1. HfZrO4 [P21], N on O's site: r2SCAN, against HSE06's band edges defect's classical barrier to capture 1.42 eV, peak energy of the acceptor's emission 2.46 eV
2. Co7NaF16 [I422]: r2SCAN+U formation energy -2.33 eV per atom
3. ilmenite-type MnZnO3: r2SCAN meta-GGA shear modulus 63 GPa, Young's modulus 172 GPa
4. Nb7V8O32P [P1]: r2SCAN+U shear modulus 93 GPa, Young's modulus 240 GPa
5. SnIn2Ni2(10-10) surface [P3m1], no spin: r2SCAN meta-GGA surface energy 0.92 J/m²
6. Hf6TlNa2N9(0001) surface [P-31m]: DFT (PBEsol) (remark: may be polar) surface energy 1.38 J/m²
7. Sr2Ca2Be3SO4F12 [P-4]: a hybrid's calculation of manganese's light (HSE06 ΔSCF on r2SCAN+U's structure, scaled to measurement) energy of Mn²⁺'s emission 2.6 eV
8. Cu2Ni3Mg(01-15) surface [R3m]: r2SCAN meta-GGA surface energy 1.70 J/m²
9. TiMo3C4 [P-3m1], (10-10) surface: r2SCAN meta-GGA work function 4.01 eV
10. TiNF [P4/mmm]: r2SCAN+rVV10 shear modulus 138 GPa, Young's modulus 344 GPa
11. Nb2AlLi7O10 [P1]: r2SCAN meta-GGA density 3.89 g/cm³, energy above competing phases 43 meV/atom, cohesive energy 5.45 eV/atom
12. GeS [P21/m]: the study of doping limits (r2SCAN+rVV10, against HSE06's band edges) p-type doping limit above the valence-band top -0.57 eV, n-type doping limit below the conduction-band bottom 0.63 eV
13. DyPaO4 [Fd-3m]: r2SCAN meta-GGA density 9.78 g/cm³, energy above competing phases 27 meV/atom
14. Zn2GeSiAs4 [I-4]: r2SCAN meta-GGA shear modulus 46 GPa, Young's modulus 114 GPa
15. Hf3In2N4 [P-3m1]: r2SCAN meta-GGA magnetic moment 0.00 μB per atom
16. Co15Ge2Si3 [Immm]: r2SCAN meta-GGA shear modulus 93 GPa, Young's modulus 243 GPa
17. TlY(C2O4)2·4H2O [I41/a]: r2SCAN+rVV10 formation energy -1.43 eV per atom
18. L12 Pb3La(111) surface [Pm-3m]: r2SCAN meta-GGA work function 3.61 eV
19. GeSi2O6 [C2]: r2SCAN meta-GGA volume 12.9 Å³ per atom
20. GaPtNi2 [I-4m2], neutral gallium vacancy (V(Ga)), Ga-rich: r2SCAN meta-GGA formation energy 2.43 eV
21. WMgN2 [R3m]: HSE06 hybrid DFT formation energy -0.91 eV per atom
22. BaS [Cmcm]: HSE06+D3 computed least direct gap 2.89 eV, computed band gap with spin-orbit coupling 2.84 eV, density 4.90 g/cm³, energy above competing phases 108 meV/atom; vs observed: BaS (NaCl type, Fm-3m): smallest direct gap = 3.94 eV (single crystal, 2 K, direct gap at X point); BaS (cubic, Fm-3m): density = 4.25 g/cm³ (298 K); BaS (rock salt, Fm-3m): band gap = 3.78 eV (indirect)
23. V3CaO6 [P42/nmc]: r2SCAN meta-GGA largest atomic moment 1.63 μB, magnetisation 0.57 T, size of the spin polarisation at Fermi level 100 %, lead of parallel spins over the best other order 13 meV per magnetic atom
24. Hg3Ba5O(001) surface [P4/nmm]: r2SCAN meta-GGA (remark: on the BaO side of (001), N next to Ba, H to Ba and O) barrier to splitting adsorbed NH3 in r2SCAN 0.19 eV, transition-state energy for splitting NH3 in r2SCAN -0.37 eV